How well do first-principles methods describe double perovskite Ca3WO6?

Band gap
- calculated, DFT (PBEsol): 3.16 eV
- calculated, DFT (PBE): 3.19 eV
- calculated, LAK: 3.77 eV
- calculated, HSE06 hybrid DFT: 4.72 eV
- calculated, SCAN: 3.48 eV
- calculated, RS-DDH: 5.32 eV
- calculated, rVV10: 3.11 eV
- calculated, DFT-LDA: 3.12 eV
- calculated, mBJ: 4.13 eV
- calculated, r2SCAN+D3(BJ)-ATM: 3.65 eV
- calculated, vdW-DF-cx: 3.13 eV
- calculated, PBE0: 5.53 eV
- calculated, G0W0 with spin-orbit coupling: 5.23 eV
- calculated, r2SCAN meta-GGA: 3.63 eV
- measured: 3.6 eV (powder, diffuse reflectance)

Volume
- calculated, AM05: 12.76 Å³/atom
- calculated, revPBE: 13.49 Å³/atom
- calculated, r2SCAN+rVV10: 12.71 Å³/atom
- calculated, PBE0: 12.85 Å³/atom
- calculated, PET-MAD-S 1.6 (machine-learned potential): 12.83 Å³/atom
- calculated, r2SCAN meta-GGA: 12.84 Å³/atom
- calculated, DFT (PBE): 13.16 Å³/atom
- calculated, optB88-vdW: 12.92 Å³/atom
- calculated, DFT-LDA: 12.25 Å³/atom
- calculated, r2SCAN+D4: 12.74 Å³/atom
- calculated, revTPSS: 12.92 Å³/atom
- calculated, SevenNet-l3i5 (machine-learned potential): 13.36 Å³/atom
- calculated, HSEsol+SOC: 12.52 Å³/atom
- calculated, DFT (PBEsol): 12.68 Å³/atom
- measured: 12.91 Å³/atom (diffraction)